Calculated properties

## NaAgO [P-42m]
PBE results
electron effective mass: 0.42 m_e

## B1 neodymium monosulfide, uniaxially strained by -2.4% along [001]
HSE06 results
largest spin moment on one atom: 3.033 μB

## Li2MgSb [P63/mmc, hexagonal]
PBEsol results
density: 3.062 g/cm³
mean distance to the nearest neighbour: 2.755 Å
lattice constant a: 4.889 Å
lattice constant c: 8.379 Å
mean distance from the Sb site to its 11 nearest neighbours: 2.999 Å

## PbGe3 [P3m1, trigonal], in the unit cell of SnGe3
PBEsol results
remark: without LO-TO splitting
highest zone-center phonon: 275 cm-1

## In2GaSb3S9, sheet
PBEsol results
hole mass (harmonic mean over directions): 0.502 m_e

## NbReTe4 [P-6m2]
PET-OMAD-S (machine-learned potential) results
remark: doubtful: it includes the strain energy of another functional's geometry
formation energy: -0.11 eV/atom

## HfSnO4 [P-3m1, trigonal], under biaxial strain of -1% in the (0001) plane
HSE06@PBE results
calculated smallest direct gap: 4.017 eV

## ScBi2FeO6 [R3, rhombohedral], uniaxially strained by -1.5% along [0001]
optB88-vdW results
remark: not the ground state
magnetic moment: 0.50 μB/atom

## defect chalcopyrite cadmium thioaluminate [I-4, tetragonal]
PBE results
remark: without LO-TO splitting
highest zone-center phonon: 431 cm-1
measured: highest zone-centre phonon = 446.9 cm⁻¹ (single crystal, Raman scattering at room temperature)

## ZnSiCl6 [R-3, rhombohedral]
MACE-MPA-0 (machine-learned potential) results
shear modulus (Hill average): 10.28 GPa
Young's modulus (Hill average): 27.05 GPa
elastic constant C11: 33.65 GPa
elastic constant C12: 11.87 GPa
elastic constant C13: 18.74 GPa
elastic constant C33: 71.37 GPa

## HfPtS4 [P2/m, monoclinic], ε_biax = -3.6% in the (100) plane, all other strains zero
PBE0@PBE results
calculated smallest direct gap: 2.261 eV

## Hf2TiO6 [P-3m1, trigonal], under 10 GPa
PBE0 results
calculated smallest direct gap: 4.511 eV